Computed values

| crystal | space group | system | functional | result | expt. |
|---|---|---|---|---|---|
| Li47N11Te7 | P1 | - | DFT-HSE06 | computed Eg 3.2 eV | - |
| KC2N3 | C2 | - | DFT-r2SCAN | ρ 1.57 g/cm3; energy relative to the most stable decomposition products 137 meV/atom; cohesive energy of the solid 5.19 eV/atom | - |
| Mn2IrGe | I-4m2 | - | DFT-r2SCAN | average volume per atom 14 A^3/atom | - |
| Rb2AgAuCl4 | Fmmm | - | DFT-HSE06 | computed smallest direct band-gap energy Eg,dir 4.30 eV | - |
| Lu3Pt4 | R-3 | - | DFT-PBE | bulk modulus 123 GPa | - |
| MnFeCoAs | F-43m | - | DFT-PBE | computed Eg 0.0 eV | - |
| LiZnBO3 | P-6 | - | DFT-r2SCAN | ρ 3.85 g/cm3; energy relative to the most stable decomposition products 14 meV/atom; cohesive energy of the solid 5.20 eV/atom | - |
| MnO2 | R-3m | - | r2SCAN+U | formation enthalpy -1.8 eV/atom | MnO2 (β, P42/mnm): formation enthalpy = -520 kJ/mol (298.15 K) |
| Dy3B8S11Cl3 | P21/m | - | r2SCAN+rVV10 | formation enthalpy -1.2 eV/atom | - |
| Heusler Co2MnSb | Fm-3m | - | r2SCAN with spin-orbit coupling in second variation | orbital contribution μL to the moment of the most magnetic atom in r²SCAN 0.015 Bohr magnetons | - |
| Cs2CoCl5 | P4/mmm | - | r2SCAN+U+rVV10 | degree of spin polarisation of a current flowing in the best direction 0.0 %; largest altermagnetic band splitting 0.00 eV; average altermagnetic (AM) splitting of opposite-spin bands 0.000 eV | - |
| Ag2Se | C2/c | - | DFT-HSE06 | computed Eg 0.0 eV | Ag2Se (P212121): band gap = 0.15 eV |
| Tl2BiInO4 | C2/c | - | r2SCAN+rVV10 | energy relative to the most stable decomposition products 34 meV/atom | - |
| RhBe2 | P-62m | - | DFT-r2SCAN | computed Eg 0.0 eV | RhBe2 (phase not stated): band gap = 0 eV (a metal, no gap) |
| hcp Cd | - | - | DFT-r2SCAN | ρ 8.44 g/cm3; energy relative to the most stable decomposition products 0 meV/atom; cohesive energy of the solid 1.07 eV/atom; electronic DOS g(EF) 0.23 per eV per atom | density = 8.69 g/cm³ (hcp, 293 K), cohesive energy = 112 kJ/mol, or 1.16 eV per atom (hcp, atomisation energy) |
| LiMnF4 | P2/c | - | the learned potential PET-OMATPES, at its own relaxed structure and not DFT's | MLIP-relaxed volume 10.48 A^3/atom; formation energy ΔEf with structures relaxed and evaluated by a machine-learned interatomic potential -2.994 eV/atom; machine-learned force field energy above the hull of competing phases at MLFF-optimised geometries 14 meV/atom | - |
| LiLuW2O8 | Cmm2 | no spin | DFT-r2SCAN | average volume per atom 12 A^3/atom | - |
| TlTaS3 | Pnma | - | DFT-PBE | formation enthalpy -0.8 eV/atom | - |
| TlAuS | Pnma | - | DFT-HSE06 | computed Eg 1.3 eV | - |
| Y3CoPd2Pb3 | P-62m | - | DFT-r2SCAN | ρ 9.84 g/cm3; energy relative to the most stable decomposition products 52 meV/atom; cohesive energy of the solid 4.39 eV/atom; electronic DOS g(EF) 0.40 per eV per atom | - |
| Mg2ZnNi3O6 | C2/m | - | DFT-r2SCAN | ρ 5.80 g/cm3; energy relative to the most stable decomposition products 27 meV/atom; cohesive energy of the solid 4.83 eV/atom | - |
| CaCdBi2 | I4/mmm | - | DFT-r2SCAN | ρ 8.02 g/cm3; energy relative to the most stable decomposition products 22 meV/atom; cohesive energy of the solid 2.43 eV/atom; electronic DOS g(EF) 0.22 per eV per atom | - |
| PbSb2Te4 | R-3m | - | r2SCAN+rVV10 | ρ 6.87 g/cm3; energy relative to the most stable decomposition products 7 meV/atom; cohesive energy of the solid 2.90 eV/atom | - |
| Pb2HfTiO6 | P4mm | - | DFT-HSE06 | magnetization M 0.0 μB per atom | - |
| Sr2MnBi2 | P-6m2 | - | r2SCAN with spin-orbit coupling, self-consistent | self-consistent r2SCAN magnetocrystalline anisotropy constant K 0.54 MJ/m³; self-consistent r2SCAN magnetic anisotropy energy per magnetic atom 0.586 meV | - |
| RbAgCu2F6 | P4/nbm | - | DFT-r2SCAN | magnetization M 0.0 μB per atom | - |
| CaSi2B2O8 | P21/c | - | DFT-r2SCAN | ρ 2.98 g/cm3; energy relative to the most stable decomposition products 6 meV/atom; cohesive energy of the solid 6.56 eV/atom | CaSi2B2O8 (danburite, Pnma): density = 3 g/cm³ (298 K) |
| CrVAs2O6 | P-31c | - | r2SCAN+rVV10 | ρ 4.45 g/cm3; energy relative to the most stable decomposition products 14 meV/atom; cohesive energy of the solid 5.15 eV/atom | - |
| KBePdF5 | C2/c | - | DFT-r2SCAN | average volume per atom 14 A^3/atom | - |
| B2P3 | Pm | - | r2SCAN+rVV10 | ρ 2.85 g/cm3; energy relative to the most stable decomposition products 27 meV/atom; cohesive energy of the solid 5.02 eV/atom | - |
| Mg3BN3 | P63/m | - | DFT-r2SCAN | ρ 2.33 g/cm3; energy relative to the most stable decomposition products 20 meV/atom; cohesive energy of the solid 4.70 eV/atom | Mg3BN3 (hexagonal, Mg3BN3(I), low-pressure phase, P63/mmc): density = 2.4 g/cm³ (calculated from lattice parameters) |
| Ti4MoAl3 | R-3m | - | DFT-PBE | bulk modulus 130 GPa | - |